r2SCAN predicts that Cs4(OH)I3 in P4mm has a cell volume per atom of 42 Å^3/atom. PBEsol predicts that Ta2MoFe6 in R-3m has a cell volume per atom of 12 Å^3/atom. r2SCAN predicts that Mn6CoGe in Amm2 has a cell volume per atom of 14 Å^3/atom. r2SCAN+rVV10 gives IrTaO5 in P4/nmm a cell volume per atom of 13 Å^3/atom. r2SCAN gives NbMoSn2 in C2/m a cell volume per atom of 21 Å^3/atom. r2SCAN+rVV10 gives BaAgSb in P-6m2 a cell volume per atom of 31 Å^3/atom. When BaAgSb (P63/mmc) is measured, the volume is 30.99 Å³/atom (diffraction). r2SCAN gives Pd8As in Cmmm a cell volume per atom of 15 Å^3/atom. r2SCAN predicts that Si3B4 in P-1 has a cell volume per atom of 13 Å^3/atom. r2SCAN predicts that SrCdAlF7 in C2/c has a cell volume per atom of 13 Å^3/atom. HSE06 gives MnGaVO4(AsO4) in P1 a cell volume per atom of 17 Å^3/atom. r2SCAN+rVV10 gives CuWF8 in P-1 a cell volume per atom of 13 Å^3/atom. r2SCAN predicts that CsLiMgH4 in P63mc has a cell volume per atom of 15 Å^3/atom. r2SCAN gives Sc3Co4Pd2In3 in I4/mmm a cell volume per atom of 16 Å^3/atom. r2SCAN gives Ba3NiTe4 in Pmmn a cell volume per atom of 37 Å^3/atom. r2SCAN gives GaCr2TiN2 in P63/mmc a cell volume per atom of 11 Å^3/atom. r2SCAN predicts that Au2RuO5 in Cmmm has a cell volume per atom of 15 Å^3/atom.